Computed values

Crystal  Symmetry  Case  Theory  Remark  Result  measured
NiMn6SnO12  Cm  -  r2SCAN  -  calculated gap between filled and empty bands at the mesh's k-points, which can be wider than the band gap (0 if under 0.1 eV) 0.00 eV  -
Ba2AsTaO6  P4/mmm  -  SevenNet-0 (machine-learned potential)  -  formation energy -2.5 eV/atom  -
rock salt MgSe  Fm-3m  +0.75% strain applied along the [110] axis  HSE06@PBE  -  calculated smallest direct gap 3.288 eV  unstrained MgSe (zinc blende, F-43m): band gap 4.05 eV (300 K)
TiC  P6_3mc  -  PBEsol  -  volume 12 Å³/atom  TiC (Fm-3m): volume 10.13 Å³/atom (diffraction)
IrCo5  C2/m  -  PBEsol  -  formation energy 0.1 eV/atom  -
RhCo4Ag  P-6  +4.5% biaxial strain in the (10-10) plane, other dimensions held  MACE-MPA-0 (machine-learned potential)  -  energy relative to the unstrained cell 49.83 meV/atom; mean in-plane stress, positive in tension 12.31 GPa  -
CsCl-type RuAl  -  -  PBE  -  elastic Debye temperature 514.2 K  -
Ag2Cu2OS  Cmm2  -1% uniaxial strain along [100]  SevenNet-l3i5 (machine-learned potential)  doubtful: it relaxed to a cell whose proportions differ from the given one's by over 8%  energy relative to the unstrained cell 0.120 meV/atom; uniaxial stress, positive in tension -0.193 GPa  -
HfZrO4  P-4m2  at 3 GPa  revTPSS  -  electron effective mass 0.82 m_e  -
half-Heusler MgCuSb  -  -  PBE  -  density of states within about 0.2 eV of the Fermi level 0.144 states/eV per atom  -
galena (PbS)  Fm-3m  +2.4% uniaxial strain along [001], other dimensions held  PW91  -  hole mass (harmonic mean over directions) 0.149 m_e  unstrained PbS (halite, Fm-3m): hole mass 0.1 m_e (density-of-states)
ScTe2Sb3Se  R3m  -  PBE+D3(BJ)  -  density 6.329 g/cm³; mean distance to the nearest neighbour 2.914 Å; lattice constant a 4.163 Å; lattice constant c 39.04 Å; mean distance from the Sb site to its first shell of neighbours 3.341 Å  -
TaNb2N3  P3m1  -  PBEsol  -  formation energy -0.9 eV/atom  -
In3Ga3As4Sb2  Cm  -  PBE  doubtful: it includes the strain energy of another functional's geometry  formation energy -0.2 eV/atom  -
TiNb2CN2  P-3m1  -  PBEsol  -  volume 10 Å³/atom  -
SrSc2HfO6  R32  -  LDA  -  calculated band gap 2.9 eV  -
LuNbP2I2  Pm  biaxially strained by +4.5% in the (100) plane  MACE-MPA-0+D3(BJ) (machine-learned potential)  -  volume 30 Å³/atom  -
delafossite AgTaN2  R-3m  -  MACE-MPA-0+D3(BJ) (machine-learned potential)  -  volume 13 Å³/atom  -
SrSe2  I4/mcm  -  SevenNet-0 (machine-learned potential)  -  volume 28 Å³/atom  -
In2GaAl2P5  R3m  +1.2% strain applied along the [1-100] axis  r2SCAN  -  lattice constant a 4.021 Å; lattice constant c 48.86 Å; density 3.731 g/cm³; mean distance to the nearest neighbour 2.399 Å; shortest distance from Al to its first shell of neighbours 2.356 Å; longest distance from Al to its first shell of neighbours 2.430 Å  -
beta-Si3N4  -  -1.5% strain applied along the [0001] axis  LDA  doubtful  electron effective mass 0.69 m_e  Si3N4 (amorphous): electron mass 0.5 m_e (film, approximate value)
NaSnS2  Imma  -  SevenNet-l3i5 (machine-learned potential)  -  bulk modulus 44 GPa  -
Ta2PtCu  P4/mmm  -  r²SCAN+SOC  doubtful: it includes the strain energy of another functional's geometry  formation energy -0.1 eV/atom  -
Nb5C2Ge2Sn  R3m  -  PBEsol  -  formation energy 0.2 eV/atom  -
CaCu5  P6/mmm  -  PBEsol  -  lattice constant a 5.010 Å; lattice constant c 3.980 Å; density 6.867 g/cm³; mean distance to the nearest neighbour 2.532 Å; shortest distance from Cu to its first shell of neighbours 2.460 Å; longest distance from Cu to its first shell of neighbours 2.505 Å  a = 5.09 Å (hP6)
A15 V3Sb  -  -  MACE-MPA-0 (machine-learned potential)  -  formation energy -0.2 eV/atom  -
CaPt5  P6/mmm  -  PBE  -  formation energy -0.5 eV/atom  -
InAlN2  P3m1  -  PET-OMat-S+D3(BJ) (machine-learned potential)  -  volume 13 Å³/atom  -
Mg3Na2P2S  P4/mmm  -  optB86b-vdW  -  density of states within about 0.2 eV of the Fermi level 0.192 states/eV per atom  -
CaSO4  F-43m  -  r2SCAN  -  mean electronic relative permittivity 1.776; long-wavelength refractive index (mean over directions) 1.333; birefringence (extraordinary less ordinary index) 0.000  CaSO4 (anhydrite, Cmcm): electronic permittivity 2.5 (polycrystal, optical frequencies), size of the birefringence 0.044 (at 589 nm); CaSO4 (orthorhombic, Cmcm): refractive index 1.569 (single value listed)
WMoSe2Te2  P-6m2  +0.5% biaxial strain in the (0001) plane  rev-vdW-DF2  doubtful  hole mass (harmonic mean over directions) 1.094 m_e  -
SnGe  P3m1  -3.6% uniaxial strain along [0001], other dimensions held  PBEsol  -  density of states within about 0.2 eV of the Fermi level 0.116 states/eV per atom; uniaxial stress, positive in tension -4.166 GPa  -